First-principles data

* Zn4Sn3SiP8 (space group C2), +1.2% (001) biaxial strain: DFT-HSE06 longest Sn bond length in the first coordination shell 2.548 Å, εzz (z normal to the (001) plane) -0.667 %
* BaCaTi2O6 (space group Cm): HSEsol computed VBM–CBM gap 3.45 eV
* Mg5CuIn (space group P4/mmm): DFT (LDA) (remark: doubtful: it includes the strain energy of another functional's geometry) E_form -0.08 eV per atom
* Mg3RuPd2InGe2 (space group Amm2): HISS computed VBM–CBM gap 0.00 eV
* CaSnC2O6 (space group R-3): DFT-PBEsol bulk modulus B 76 GPa
* MoZn (space group I4/mmm): PET-OMAD-S (machine-learned potential) volume per atom 14.6 Å³/atom
* SiTe2 (space group P21/c): rev-vdW-DF2 E_form 0.00 eV per atom
* WRhNi2 (space group I4/mmm): WC electronic density of states near the Fermi level (within about 0.2 eV) 0.718 states/eV per atom, average vF 3.238 10⁵ m/s
* Ca3YPt4 (space group I4/mmm): r2SCAN+D3(BJ) volume per atom 20.4 Å³/atom
* ZrVNi2Si4 (space group P4mm): HSE12 electronic density of states near the Fermi level (within about 0.2 eV) 0.192 states/eV per atom, spin polarisation near the Fermi level -3.17 %, maximum spin magnetic moment on a single atom 0.507 μB
* In3TeS2 (space group P-3m1): HSE06+D3(BJ) electronic density of states near the Fermi level (within about 0.4 eV) 0.209 states/eV per atom
* La2Mn2CSi2 (space group C2/m): DFT-PBEsol volume per atom 17.4 Å³/atom
* In3GaPAs3 (space group P3m1), -1.5% (0001) biaxial strain: DFT-r2SCAN εzz (z normal to the (0001) plane) 0.736 %
* tin disulfide (space group R-3m), under uniaxial strain of +1.2% in the [1-100] direction: B1WC computed VBM–CBM gap 2.11 eV; vs experiment: SnS2 (P-3m1): band gap = 2.1 eV (n-type)
* CaB2S4 (space group Cccm): MACE-MPA-0 (machine-learned potential) volume per atom 18.1 Å³/atom
* CaGeTe2 (space group P4/mmm): optB88-vdW electron effective mass m* 0.11 mₑ
* V4Co5Sb5 (space group I-4), -1% biaxial strain in the (100) plane: DFT-HSE06 computed direct gap Eg,dir 1.715 eV
* PdNi3Si2 (space group P-6m2): RPA@r2SCAN E_form -0.35 eV per atom
* C16H8S3 (space group P212121): r2SCAN+rVV10 computed VBM–CBM gap 2.92 eV
* Hf6HgBi2 (space group P-62m), same cell size and shape as Hf6ZnBi2: DFT-r2SCAN average nearest-neighbor distance 2.873 Å, Hg-site bond length averaged over the 6 nearest neighbours 2.730 Å
* C29H23OP (space group Cc), at 1 GPa: rVV10 volume per atom 9.4 Å³/atom; vs experiment: C29H23OP (Cc) at ambient pressure: volume = 10.57 Å³/atom (273 K, diffraction)
* Rb2Pb2AsP (space group R3m): r2SCAN+rVV10 harmonic mean of the directional hole effective masses 0.445 mₑ
* AgPd2Zn (space group P4/mmm), input structure: Cmmm, No. 65: RPA@r2SCAN E_form -0.36 eV per atom
* Rh5NiAl6 (space group Cmmm): DFT-PBEsol volume per atom 12.9 Å³/atom